Simulation summary

orthorhombic W3Ru intermetallic (Immm, orthorhombic) by r²SCAN (remark: without LO-TO splitting) -> top optical phonon 213 cm-1
trigonal ZrSn2S3Se3 (P3m1, trigonal) by rVV10 (remark: without LO-TO splitting) -> top optical phonon 306 cm-1
ferroelectric LN, biaxial ε_∥ = -2%, (0001) plane by PBEsol (remark: without LO-TO splitting) -> top optical phonon 884 cm-1; vs experimental value: unstrained LiNbO3 (R-3): highest zone-centre phonon 738 cm⁻¹ (powder, Raman scattering)
BiNbO4 (Cmc21), +0.75% uniaxial strain along [010] by PBEsol (remark: without LO-TO splitting) -> top optical phonon 859 cm-1; vs experimental value: unstrained BiNbO4 (Pnna): highest zone-centre phonon 894 cm⁻¹ (powder, Raman scattering at room temperature)
rhombohedral radium aluminum bromide RaAl2Br6 (R3, rhombohedral) by r2SCAN+D3(BJ) (remark: without LO-TO splitting) -> top optical phonon 457 cm-1
Fe9Ge (C2/m), at 10 GPa by r²SCAN (remark: without LO-TO splitting) -> top optical phonon 346 cm-1
monoclinic CoRu3 intermetallic (C2/m, monoclinic) by MACE-MPA-0 (machine-learned potential) (remark: without LO-TO splitting) -> top optical phonon 180 cm-1
rhombohedral CdAsSe3 (R-3, rhombohedral) by r2SCAN+D3(BJ) (remark: without LO-TO splitting) -> top optical phonon 299 cm-1
monoclinic GaSbO4 (gallium antimonate) (P2_1/c, monoclinic) by PBEsol (remark: without LO-TO splitting) -> top optical phonon 768 cm-1
monoclinic Be3ZnSeTe3 (Pm, monoclinic) by r²SCAN (remark: without LO-TO splitting) -> top optical phonon 516 cm-1
monoclinic MnVCo6Ga4 intermetallic (C2/m, monoclinic) by PBEsol (remark: without LO-TO splitting) -> top optical phonon 301 cm-1
rhombohedral magnesium cadmium zinc oxide Mg2CdZn2O5 (R3m, rhombohedral) by r²SCAN (remark: without LO-TO splitting) -> top optical phonon 649 cm-1